{"compound": "Ru₂ScHoB₄", "space_group": "Pmn2₁", "method": "r2SCAN meta-GGA", "crystallographic density Dx [g/cm³]": 8.04, "energy relative to competing phases [meV atom⁻¹]": 21, "electronic density of states at the Fermi level N(EF) [per eV per atom]": 0.57}
{"compound": "trifluorosulfonium tetrafluoroborate", "space_group": "P23", "method": "r²SCAN+rVV10", "crystallographic density Dx [g/cm³]": 2.23, "energy relative to competing phases [meV atom⁻¹]": 19, "cohesive energy [eV atom⁻¹]": 4.10}
{"compound": "HfO2", "space_group": "Pca21", "method": "HSE06 hybrid DFT", "magnetic moment per atom [Bohr magnetons per atom]": 0.00}
{"compound": "YbMg2Nb6O11", "space_group": "P-3m1", "method": "r2SCAN meta-GGA", "remark": "the magnetic order is undecided", "magnetic moment per atom [Bohr magnetons per atom]": 0.00}
{"compound": "In₂ZnGeN₄", "space_group": "Pmn2₁", "method": "r²SCAN+rVV10", "theoretical minimum vertical gap between the valence and conduction bands [eV]": 0.92}
{"compound": "PdLi₂O₂", "space_group": "Immm", "method": "DFT (PBEsol)", "formation energy per atom [eV atom⁻¹]": -1.40}
{"compound": "InBa₂NaTe₃", "space_group": "R3m", "method": "r²SCAN+rVV10", "shear modulus of elasticity [GPa]": 9, "E-modulus [GPa]": 23}
{"compound": "HfZrO4", "space_group": "P2/c", "method": "DD-r²SCANH with spin-orbit coupling", "theoretical band gap Eg [eV]": 7.00}
{"compound": "CuTa3O8", "space_group": "P21/c", "method": "r²SCANh", "theoretical band gap Eg [eV]": 1.91}
{"compound": "Cr₇Au₃O₁₂", "space_group": "P6₃/mcm", "method": "r²SCAN+U", "formation energy per atom [eV atom⁻¹]": -1.88}
{"compound": "SnGe2O6", "space_group": "P-31m", "system": "temperature: 300", "method": "HSE06 hybrid DFT", "maximum directional lattice thermal conductivity κ_lat at room temperature (BTE with HSE06 force constants) [W/m-K]": 30.81, "mean phonon thermal conductivity κph at room temperature for isotopically pure material (Boltzmann transport, HSE06) [W/m-K]": 31.33, "HSE06-BTE ratio of four-phonon to total scattering for heat-conducting modes at room temperature [%]": 1.8, "phonon mean free path at 50% cumulative lattice thermal conductivity at room temperature (BTE, HSE06) [nm]": 110.3, "aa component of the lattice thermal conductivity tensor at room temperature (phonon Boltzmann equation, DFT-HSE06) [W/m-K]": 29.81, "lattice contribution to the thermal conductivity along b at room temperature (Boltzmann transport, HSE06 hybrid functional) [W/m-K]": 29.81}
{"compound": "NH₄LiSeO₄", "space_group": "Pna2₁", "method": "r2SCAN meta-GGA", "average volume per atom [Å³ per atom]": 10.6, "measured": "volume 10.64 Å³/atom (diffraction)"}
{"compound": "orthorhombic palladium diselenide", "system": "start: HSE06, carriers: electrons", "method": "G₀W₀@HSE06, with spin-orbit coupling where it matters, at 300 K", "G0W0 electron density-of-states effective mass [m_0]": 1.02}
{"compound": "BeHgTe₂", "space_group": "Pna2₁", "system": "start: r²SCAN", "method": "G₀W₀@r²SCAN", "smallest vertical quasi-particle gap at the G₀W₀ level with an r²SCAN reference [eV]": 2.16, "minimum direct gap minus fundamental gap from G0W0 on top of r2SCAN [eV]": 0.00}
{"compound": "Mg₃ScB₈", "space_group": "P6/mmm", "method": "r2SCAN meta-GGA", "shear modulus of elasticity [GPa]": 149, "E-modulus [GPa]": 344}
{"compound": "(102) SnGa₂BeAs₄ surface", "space_group": "I4̄2m", "method": "r2SCAN meta-GGA", "E_surf [J/m2]": 0.80}
{"compound": "Fe₉Sc₂Ho", "space_group": "R3̄m", "method": "r2SCAN meta-GGA", "bulk elastic modulus [GPa]": 118}
{"compound": "CaB₂C₁₆", "space_group": "Cm", "system": "no spin", "method": "r2SCAN meta-GGA", "theoretical minimum vertical gap between the valence and conduction bands [eV]": 0.11}
{"compound": "YZr2N3", "space_group": "P4/mmm", "method": "r2SCAN meta-GGA", "formation energy per atom [eV atom⁻¹]": -1.92}
{"compound": "TiTa13C7", "space_group": "P3", "method": "HSE06, intrinsic part, bands filled at 300 K", "remark": "two meshes differ by 65", "unconventional spin Hall conductivity (HSE06, spin polarisation along the spin flow) [ħ/e S/cm]": 93}
{"compound": "Cs₅As₆I", "space_group": "P6̄m2", "method": "r²SCAN+rVV10", "average volume per atom [Å³ per atom]": 39.4}
{"compound": "GaPd₅As", "space_group": "P4/mmm", "method": "r2SCAN meta-GGA", "magnetic moment per atom [Bohr magnetons per atom]": 0.00}
{"compound": "SbTe₅", "space_group": "R3̄m", "system": "element: Te", "method": "r²SCAN, with a core hole", "mean Te 3d5/2 BE (with core hole) [eV]": 572.33, "largest Te 3d5/2 core-level shift between any two sites [eV]": 1.44}
{"compound": "(110) Sn₂Au₃Si₃P₆ surface", "space_group": "I4̄3m", "method": "r2SCAN meta-GGA", "remark": "may be polar", "E_surf [J/m2]": 0.70}